Within GGA-PBE, AlPtTiW (P4mm, tetragonal) is found to have a formation energy of -0.45 eV per atom.
Within GGA-PBEsol, AuCuGa₂O₄ (P6̄m2, hexagonal) (at a pressure of 6 GPa) is found to have a change in volume of -3.321 %.
AlAs₄In₆Sb₃ (R3m, rhombohedral) (under biaxial strain of +2% in the (0001) plane) was studied in GGA-PBE, where its volume equals 32.6 Å³ per atom.
Ga₂S₄Zn (Ama2, orthorhombic) was studied in GGA-PBE, where its formation energy equals -0.72 eV per atom.
Within AM05, Ba₂O₆TiZr (Fm3̄m, cubic) (uniaxial strain ε = -0.5% along [110]) is found to have a mean electron effective mass of 0.57 electron masses.
NiAs-type AlP (under biaxial strain of +1% in the (0001) plane) was studied in r²SCAN, where its lowest optical phonon at the zone centre (negative if imaginary) equals 172.4 cm⁻¹.
SrFeNO2 (P4/mmm) (+2% biaxial strain in the (001) plane) was studied in SevenNet-0 (machine-learned potential), where its volume equals 12.4 Å³ per atom.
Within TASK, M'-O₄TaY is found to have a theoretical band gap of 5.12 eV. As measured, O4TaY (P2/c) has a band gap of 5.1 eV (powder, absorption edge and luminescence excitation).
Within GFN1-xTB (tight binding), GeN₄Si₂ (Pm, monoclinic) (at a pressure of 6 GPa) is found to have a mean electron effective mass of 0.91 electron masses.
B₂C₂V (Pbam, orthorhombic) was studied in GGA-PBE, where its volume equals 7.9 Å³ per atom.
CuMnTiV (P4mm, tetragonal) was studied in PET-OMat-S (machine-learned potential), where its bulk modulus equals 158 GPa.
CNNbRu (P6̄m2, hexagonal) was studied in WC, where its density of states within about 0.2 eV of the Fermi level equals 0.757 states/eV per atom and its mean Fermi velocity equals 3.796 10⁵ m/s.
Within GGA-PBE, GePt₂Si (Pmn2₁, orthorhombic) (at a pressure of 10 GPa) is found to have a volume of 15.3 Å³ per atom.
GaSi (I4̄m2, tetragonal) was studied in GGA-PBE, where its formation energy equals 0.27 eV per atom.
HgMn₂Sn (Pmmm, orthorhombic) was studied in r²SCAN (remark: not the ground state), where its net magnetic moment equals 1.96 μB per atom.
Within PET-OMat-S (machine-learned potential), MgO₂Zn (P3m1, trigonal) (under biaxial strain of -2% in the (0001) plane) is found to have a volume of 12.0 Å³ per atom.